First-principles data

Crystal & Space group & System & Theory & Calculated smallest direct gap [eV] & observed \\
\hline
indium(III) phosphate & P3_121, #152 & shear strain of +4.5% between the [1-100] and [11-20] directions & HSE06@PBE & 5.091 & - \\
cubic CsO4Cl & - & uniaxially strained by -1% along [110] & LDA & 5.434 & - \\
Ag6MgCl8 & Fm-3m, #225 & +0.8% (110) biaxial strain & PBEsol+D3 & 1.175 & - \\
InSc2N3 & P-3m1, #164 & +1% (0001) biaxial strain & r2SCAN+D3(BJ) & 2.552 & - \\
scandium orthoaluminate & R-3c, #167 & under 20 GPa & PBEsol0 & 6.683 & - \\
trechmannite (AgAsS2) & - & - & HSE06@PBE & 2.270 & AgAsS2 (phase not stated): smallest direct gap 2.14 eV (293 K, photoconductivity spectral maximum) \\
Mg5ZnSe6 & Cmmm & - & HSE06@PBE & 1.608 & - \\
Ca2AlTaO6 & I4/m & -3% uniaxial strain along [100], other dimensions held & HSE06@PBE & 5.994 & - \\
zinc-blende BP & F-43m & -4.5% uniaxial strain along [111], other dimensions held & PBE & 2.951 & BP (F-43m): smallest direct gap 4.25 eV (film, photo- and electroreflectance) \\
CaCl2 & P42/mnm & - & HSE06@PBE & 6.995 & CaCl2 (Pnnm): band gap 10.5 eV (single crystal, XPS and quantum yield) \\
strontium titanium oxide & R3m, #160 & - & HSE06 & 4.114 & SrTiO3 (cubic perovskite, Pm-3m): smallest direct gap 3.75 eV (Γ-Γ) \\
HgCd2MgTe4 & Cm, #8 & uniaxially strained by -1.2% along [001] & HSE06+D3(BJ) & 1.483 & - \\
TiNa2O3 & C2/c, #15 & - & r2SCAN0 & 6.181 & - \\
Ba3BPO3 & P63/mmc & - & HSE06 & 2.540 & - \\
PbTiBa2O6 & P4mm, #99 & - & PBEsol+U & 1.454 & - \\
ordered In1.5Al0.5O3 & R3, #146 & +1.6% (0001) biaxial strain & HSE06@PBE & 2.981 & - \\
AlGaBP3 & P3m1, #156 & - & MS2 & 1.304 & - \\
Li5PO & F-43m, #216 & - & PBE0@PBE & 2.063 & - \\
ordered InP0.5As0.5 & P3m1, #156 & - & HSE06 & 0.396 & - \\
rock-salt LiCl & Fm-3m & +0.8% uniaxial strain along [001] & HSE06@PBE & 7.834 & unstrained LiCl (NaCl structure, Fm-3m): band gap 9.4 eV \\
Hg3SeTe2 & I-4m2 & on the lattice of Cd3SeTe2 & B3LYP & 0.259 & - \\
ordered W0.5Mo0.5O3 & - & nanosheet & HSE06 & 1.942 & - \\
Al2Ga4P3Sb3 & P-4m2, #115 & in the Ga4Al2P3As3 lattice & PBE & 0.383 & - \\
yttrium monoaluminate & R-3c, #167 & - & HSE06@PBE & 7.088 & - \\
alpha-GeSe & Pnma & - & HSE06 & 1.481 & smallest direct gap 1.15 eV (single crystal, room-temperature absorption) \\
ordered Cd0.5Hg0.5S & P-4m2, #115 & - & HSE06@PBE & 1.256 & - \\
SnZrHfSe6 & - & nanosheet, in the HfZrTiSe6 lattice & HSE06 & 1.092 & - \\
Cs2Se5 & P2_12_12_1, #19 & - & r2SCAN & 1.334 & - \\
cubic perovskite calcium tin oxide & Pm-3m, #221 & - & GW (G₀W₀@PBE) & 4.466 & - \\
Sn3S4Se2 & - & nanosheet & PBE0@PBE & 2.466 & - \\
ordered In0.25Ga0.75P & R3m, #160 & +1.5% (0001) biaxial strain & PBEsol & 0.886 & - \\
antifluorite rubidium sulphide & Fm-3m, #225 & - & r2SCAN & 2.579 & - \\